DFT results

| formula | symmetry | case | theory | remark | result | experiment |
|---|---|---|---|---|---|---|
| Ta2NbMoS8 | Pmm2, #25 | - | TM | - | density of states within about 0.4 eV of the Fermi energy 0.543 states/eV per atom | - |
| Ba6InGaO10 | I-42m, #121 | (001)-plane biaxial strain: +3% | DFT (LDA) | - | density of states within about 0.4 eV of the Fermi energy 1.129 states/eV per atom | - |
| TaAu | P4/nmm, #129 | periodic 4/4 multilayer | DFT-HSE06 | - | density of states within about 0.4 eV of the Fermi energy 0.451 states/eV per atom | - |
| GeSn2 | P3m1, #156 | ε_[0001] = +4.5%, uniaxial | revTPSS | - | density of states within about 0.4 eV of the Fermi energy 0.170 states/eV per atom | - |
| V3CrSe8 | P-3m1 | - | r2SCAN+rVV10 | doubtful: two programs disagree under rVV10 | density of states within about 0.4 eV of the Fermi energy 0.526 states/eV per atom; alloy formation enthalpy from the P-3m1 parent compounds VSe2 and CrSe2 4.867 meV/atom | - |
| CoPt4Zn | P4/mmm, #123 | - | PBEsol+SOC | - | density of states within about 0.4 eV of the Fermi energy 0.839 states/eV per atom; max. atomic spin moment ms 1.945 Bohr magnetons; largest single-atom μ_orb (magnitude) 0.061 Bohr magnetons | - |
| perovskite YRuO3 | - | +2.4% biaxial (010) strain at constant perpendicular cell length | DFT-PBEsol | - | density of states within about 0.4 eV of the Fermi energy 0.580 states/eV per atom; spin polarization near the Fermi level -34.20 %; max. atomic spin moment ms 0.609 Bohr magnetons; E_strain 19.89 meV/atom; average of the two in-plane principal stresses (tension taken as positive) 11.25 GPa | unstrained YRuO3 (Pnma): ordered moment = 0.33 μB (for Ru, 1.7 K, neutron powder diffraction) |
| AuInSn | Pmn2_1, #31 | - | HISS+SOC | - | density of states within about 0.4 eV of the Fermi energy 0.280 states/eV per atom | - |
| PtCo2NiGe2 | Pmm2, #25 | - | TM | - | density of states within about 0.4 eV of the Fermi energy 0.727 states/eV per atom; spin polarization near the Fermi level -57.20 %; max. atomic spin moment ms 1.198 Bohr magnetons | - |
| Ti2Mo2S5Te3 | P3m1, #156 | ε_[1-100] = +2.25%, uniaxial | r2SCAN+D3(BJ) | - | density of states within about 0.4 eV of the Fermi energy 0.393 states/eV per atom; E_strain 2.977 meV/atom; uniaxial stress (+ tensile, − compressive) 2.314 GPa | - |
| Ba2CoAgC | P4/mmm, #123 | - | DFT-r2SCAN | - | density of states within about 0.4 eV of the Fermi energy 0.606 states/eV per atom; Γ-point frequency of the computational cell's topmost phonon branch 752.6 1/cm | - |
| Mg3Y6Cu2Ni | Cmmm, #65 | (010)-plane biaxial strain: -1% | DFT-PBEsol | - | density of states within about 0.4 eV of the Fermi energy 0.846 states/eV per atom; E_strain 1.223 meV/atom; average of the two in-plane principal stresses (tension taken as positive) -0.824 GPa | - |
| Ti6InBi | P-6m2, #187 | - | DFT-r2SCAN | - | density of states within about 0.4 eV of the Fermi energy 1.186 states/eV per atom; Γ-point frequency of the computational cell's topmost phonon branch 263.3 1/cm | - |
| PtAg3 | Pm-3m | - | DFT-HSE06 | - | density of states within about 0.4 eV of the Fermi energy 0.222 states/eV per atom | - |
| CrCoSe2 | P-31m | - | PBEsol+SOC | doubtful | density of states within about 0.4 eV of the Fermi energy 0.705 states/eV per atom; max. atomic spin moment ms 3.014 Bohr magnetons; largest single-atom μ_orb (magnitude) 0.095 Bohr magnetons | - |
| ZrTi2O | Cmmm | - | HSEsol | - | density of states within about 0.4 eV of the Fermi energy 0.391 states/eV per atom | - |
| Hg2IrCu3 | R-3m, #166 | - | BEEF-vdW | - | density of states within about 0.4 eV of the Fermi energy 0.446 states/eV per atom | - |
| IrRhPt4Al6 | I4/mmm, #139 | - | rev-vdW-DF2 | - | density of states within about 0.4 eV of the Fermi energy 0.307 states/eV per atom | - |
| Ba2Sr3Pt | C2/m, #12 | - | HISS | - | density of states within about 0.4 eV of the Fermi energy 0.803 states/eV per atom | - |
| VPd | P2/m | - | DFT (LDA) | doubtful: the cells may differ in a second way, such as a distortion that only some of them made, so their differences needn't come from the stated change | density of states within about 0.4 eV of the Fermi energy 1.040 states/eV per atom | - |
| Y4Fe4B3C | I4mm, #107 | - | r2SCAN+rVV10 | - | density of states within about 0.4 eV of the Fermi energy 0.588 states/eV per atom; spin polarization near the Fermi level -34.71 %; max. atomic spin moment ms 1.680 Bohr magnetons; alloy formation enthalpy from the P4/nmm parent compounds YFeB and YFeC -2.626 meV/atom | - |
| MgY2ScN | P4/mmm | - | DFT-r2SCAN | - | density of states within about 0.4 eV of the Fermi energy 0.608 states/eV per atom | - |
| Ca5NbO6 | C2/m | - | MS-PBEl | doubtful: a missing or small moment may come from starting with too little spin, or none | density of states within about 0.4 eV of the Fermi energy 0.527 states/eV per atom | - |
| La4Y4BiSb3 | I4mm, #107 | - | DFT-r2SCAN | - | density of states within about 0.4 eV of the Fermi energy 0.901 states/eV per atom; Γ-point frequency of the computational cell's topmost phonon branch 180.7 1/cm; alloy formation enthalpy from the P4/nmm parent compounds LaYBi and LaYSb 1.109 meV/atom | - |
| Rh4As4Te3S | Cm, #8 | using the Rh4As4Se3S cell parameters | TASK | - | density of states within about 0.4 eV of the Fermi energy 0.074 states/eV per atom | - |
| Ta3Mo2Rh | P4/mmm, #123 | - | BEEF-vdW | - | density of states within about 0.4 eV of the Fermi energy 0.674 states/eV per atom | - |
| Y3PdAg2 | P4/mmm, #123 | - | DFT (LDA) | - | density of states within about 0.4 eV of the Fermi energy 0.773 states/eV per atom | - |
| MgScWO4 | Imma, #74 | - | DFT-PBEsol | - | density of states within about 0.4 eV of the Fermi energy 0.310 states/eV per atom; polycrystalline shear modulus in the Voigt-Reuss-Hill approximation 54.77 GPa; E_Hill 149.7 GPa; Γ-point frequency of the computational cell's topmost phonon branch 676.5 1/cm; νH 0.367; aggregate compressional wave velocity VP 6.246 km s⁻¹ | - |
| ZrTe2S | P2_1/m, #11 | - | HSE12s | - | density of states within about 0.4 eV of the Fermi energy 0.133 states/eV per atom | - |
| Ga3NSb2 | Pmm2, #25 | using the Ga3NAs2 cell parameters | DFT-PBEsol | - | density of states within about 0.4 eV of the Fermi energy 0.212 states/eV per atom | - |
| Au4Sn | I-42m | - | DFT-PBEsol | - | density of states within about 0.4 eV of the Fermi energy 0.267 states/eV per atom; Γ-point frequency of the computational cell's topmost phonon branch 179.1 1/cm | - |
| MnCoB | Ima2, #46 | - | DFT-HSE06 | - | density of states within about 0.4 eV of the Fermi energy 0.208 states/eV per atom; spin polarization near the Fermi level 10.35 %; Γ-point frequency of the computational cell's topmost phonon branch 577.5 1/cm; max. atomic spin moment ms 3.510 Bohr magnetons | - |